GaAl6P6Sb [Cm], In substituting for Al (site 4 of 6), 1 in 18 | PBEsol+D3 (remark: doubtful: it includes the strain energy of another functional's geometry) | substitution energy: 0.72 eV
(001) thenardite-type Cd2SiO4 surface, 14.8-Å-thick slab | HSE06 | surface energy σ: 0.85 J m⁻²
(11-20) SnGaHf4N2 surface [P-6m2, No. 187], 8.0-Å-thick slab | r2SCAN | mean distance to the closest neighbouring atom: 2.329 Å | extent of the slab's atomic coordinates along the surface normal: 6.838 Å | shortest interatomic distance d_min: 2.082 Å
2H-WTe2 [P63/mmc], sheet, 3 layers | r2SCAN+rVV10 | electron affinity χ: 3.74 eV
Sn4HfSSe9, As substituting for Se (As_{Se}) (site 2 of 9) in a sheet, 1 of 18 replaced | mBEEF (remark: doubtful) | vacuum work function: 6.19 eV
(110) Cu7Ni3 surface [C2/m, No. 12], 10.2-Å-thick slab | BEEF-vdW | vacuum work function: 4.82 eV
BaNb2O6 [C2/m] | HSE06 | theoretical maximum bandgap in the neighbourhood of the Fermi energy: 5.008 eV | theoretical energy separation between the highest filled and lowest empty states: 5.008 eV [lab value: BaNb2O6 (C2221): band gap = 3.84 eV (powder, diffuse reflectance)]
Nb8Mo [I4/mmm], (100) surface, 9.8 Å film | BEEF-vdW | vacuum work function: 3.85 eV
Cu2AgRu, (11-20) slab, thickness ≈ 8 Å, Rh substituted for the outermost Ag | r2SCAN | density of states N(E) averaged over approximately EF ± 0.2 eV: 0.800 states/eV per atom
GaIn8Mg6 [R-3, No. 148], neutral In vacancy (V_{In}) (next to 1 Ga, 7 In and 5 Mg), vs. pure elements, 30 atoms/cell | PET-OMat-S (machine-learned potential) | E_f: 0.31 eV
TiSiC2 [R3m], V substituting for Ti (site 2 of 2), 1 in 8 | revTPSS (remark: doubtful: it includes the strain energy of another functional's geometry) | substitution energy: 0.69 eV
(11-20) ScCsGeBr6 surface [P312, No. 149], 3.5-Å-thick slab | PBEsol | IP: 6.16 eV